Calculated properties

1. TiCu3S4 (No. 121): HSE average volume per atom 18.8 Å^3/atom
2. VNb (No. 65): r2SCAN+D3(BJ)-ATM average volume per atom 15.6 Å^3/atom
3. Hf2WGa3 (No. 166): r2SCAN+SOC average volume per atom 17.0 Å^3/atom
4. wurtzite BeO (No. 186), uniaxial [1-100] strain of +2%: CHGNet 0.3.0 (machine-learned potential) average volume per atom 7.1 Å^3/atom [experimental value: unstrained BeO (P63mc): volume = 6.90 Å³/atom (diffraction)]
5. Fr2ZnF4 (No. 139): HSEsol+SOC average volume per atom 19.3 Å^3/atom
6. ScAu (No. 129): HSE average volume per atom 20.5 Å^3/atom [experimental value: ScAu (Pm-3m): volume = 19.14 Å³/atom (diffraction)]
7. CrAl3 (I4/mmm): HISS average volume per atom 15.4 Å^3/atom
8. YAuGa (No. 194): MACE-MPA-0 (machine-learned potential) average volume per atom 21.2 Å^3/atom
9. Ca2PtO4 (No. 55): vdW-DF-cx average volume per atom 12.5 Å^3/atom
10. HfTi2SiC4 (No. 156), under biaxial strain of +0.8% in the (0001) plane: GGA-PBEsol average volume per atom 12.9 Å^3/atom
11. V2CuPd5 (No. 139): r²SCAN average volume per atom 14.0 Å^3/atom
12. NaCoF6 (No. 148): BLYP average volume per atom 13.8 Å^3/atom